Within DFT (PBEsol), the As3 Ga2 In1 (0 1 0) surface (No. 44) (film 18.7 angstroms in thickness) is found to have an ionisation energy of 4.80 eV. the Br5 Mg4 P1 (10-10) surface (No. 189) (film 13.6 angstroms in thickness) was studied in r2SCAN+rVV10, where its ionisation energy equals 5.79 eV. the Nb2 S5 (1 0 0) surface (No. 5) (film 15.6 angstroms in thickness) was studied in DFT (r2SCAN), where its ionisation energy equals 6.53 eV. the zinc-blende SiC (1 1 0) surface (hydrogen-terminated film, 10.8 Å thick) was studied in DFT (PBE), where its ionisation energy equals 5.09 eV. Within r2SCAN+D3(BJ), a sheet of BiTeI (P3m1) (2 layers) (remark: doubtful) is found to have an ionisation energy of 6.15 eV. The (100) surface of Ga2AlP3 (I-4m2) (7.7 Å film) was studied in HSE06@PBE, where its ionisation energy equals 5.96 eV. A sheet of 2H β-GaSe (3-layer) was studied in HSE06@PBE, where its ionisation energy equals 5.74 eV. Experiment gives GaSe (phase not stated) an ionisation energy of 5.4 eV. A sheet of Se1 Te1 W1 (No. 164) (1-layer-thick film) was studied in DFT (LDA) (remark: doubtful), where its ionisation energy equals 5.53 eV. Within LDA+SOC, a sheet of 3R-MoSe2 (R3m) (3 layers) (remark: doubtful) is found to have an ionisation energy of 5.10 eV. Within HSE03, the Ag1 Br1 Cl3 Li3 (1 0 0) surface (No. 107) (film 12.9 angstroms in thickness) is found to have an ionisation energy of 6.63 eV. the hexagonal perovskite CsMgCl3 (11-20) surface (film 14.9 angstroms in thickness) was studied in DFT (PBEsol), where its ionisation energy equals 6.64 eV. Within PBE+rVV10L, the scrutinyite-type SnO2 (1 0 0) surface (film 9.6 angstroms in thickness) is found to have an ionisation energy of 7.92 eV. In experiments on SnO2 (rutile, P42/mnm), the ionisation energy is 8.5 eV. Within DFT (r2SCAN), the (0001) surface of ilmenite-type MgGeO3 (R-3) (13.9 Å film) is found to have an ionisation energy of 5.84 eV. Within r2SCAN+rVV10, the S1 Se2 Te1 Zn4 (11-20) surface (No. 156) (film 6.1 angstroms in thickness) is found to have an ionisation energy of 5.98 eV. Within DFT (r2SCAN), the Pb1 S1 Sn1 Te1 (11-20) surface (No. 160) (film 8.8 angstroms in thickness) is found to have an ionisation energy of 4.62 eV. the Al1 As3 Ga1 In1 (1 0 0) surface (No. 44) (film 6.2 angstroms in thickness) was studied in DFT (PBEsol), where its ionisation energy equals 5.00 eV. Within DFT (r2SCAN), the (010) surface of PdSe2 (Pa-3) (6.3 Å film) is found to have an ionisation energy of 5.12 eV. The (100) surface of Ga3Al2P2As3 (Imm2) (8.0 Å film) was studied in DFT (LDA), where its ionisation energy equals 5.39 eV. Within DFT (LDA), the cubic Ag2O (1 1 1) surface (film 5.4 angstroms in thickness) is found to have an ionisation energy of 5.79 eV. The (010) surface of chalcostibite CuSbS2 (Pnma) (7.7 Å film) was studied in PBE+D3, where its ionisation energy equals 5.08 eV. In experiments on CuSbS2 (Pnma), the ionisation energy is 4.98 eV (thermally treated, after in vacuo surface cleaning, residual Na and oxide, XPS). A sheet of Hf1 S1 Se1 (No. 10) (1-layer-thick film) was studied in DFT (LDA), where its ionisation energy equals 5.98 eV. A sheet of Mo2 S1 Se3 Te4 W2 was studied in DFT (r2SCAN) (remark: doubtful), where its ionisation energy equals 5.73 eV. the As1 Ga1 In2 P2 (1 0 0) surface (No. 44) (film 4.2 angstroms in thickness) was studied in DFT (PBE), where its ionisation energy equals 5.34 eV. Within DFT (PBE), the Ge1 O4 Sn1 (0 1 0) surface (No. 65) (film 6.6 angstroms in thickness) is found to have an ionisation energy of 7.66 eV.